Computed values

* WMoSi4 (P4/nmm), biaxially strained by -1% in the (001) plane: r2SCAN lattice constant a 3.177 Å, lattice constant c 15.68 Å, density 8.231 g/cm³, mean distance to the nearest neighbour 2.589 Å, shortest distance from Mo to its first shell of neighbours 2.590 Å, longest distance from Mo to its first shell of neighbours 2.628 Å
* GaCa2NaO4 (I-42m): r2SCAN formation energy -2.55 eV per atom
* NbHf3CN2 (Imm2): optB88-vdW density of states within about 0.2 eV of the Fermi level 0.450 states/eV per atom
* Ta2AlLuN4O2 (Fmm2): MACE-MPA-0+D3(BJ) (machine-learned potential) lowest optical phonon at the zone centre (negative if imaginary) -291.9 cm⁻¹
* cherepanovite (rhodium monoarsenide), -1.6% uniaxial strain parallel to [001]: PBEsol+DMFT largest lasting moment of a d shell in the paramagnet 0.056 μB, largest instantaneous moment of a d shell 1.192 μB, mass enhancement of the quasiparticles 1.086
* AsO2 (Pmna), at 1.5 GPa: vdW-DF-C09 (remark: doubtful: it relaxed to a cell whose proportions differ from the given one's by over 8%) volume 13.4 Å³ per atom [measured: AsO2 (Pnma) at ambient pressure: volume = 13.63 Å³/atom (diffraction)]
* CdSe (cadmium(II) selenide) (R-3m): B3LYP theoretical smallest direct gap 1.907 eV [measured: CdSe (hexagonal, P63mc): band gap = 1.74 eV]
* ZnRbCsH4 (Cmcm): PET-OMat-S (machine-learned potential) volume 18.3 Å³ per atom
* SnGe14Si (P3m1): PBEsol volume 23.4 Å³ per atom
* CH7N7O4 (Pc), +3.6% biaxial strain parallel to (001), zero out-of-plane strain: rVV10 (remark: doubtful) mean electron effective mass 6.75 electron masses
* GaAlO3 (Pnma): SCAN theoretical smallest direct gap 3.456 eV [measured: GaAlO3 (alloy, R-3c): band gap = 6.45 eV (film, XPS energy-loss onset)]
* AgCuSc2O4 (C2/m), under 3 GPa: r2SCAN volume 13.1 Å³ per atom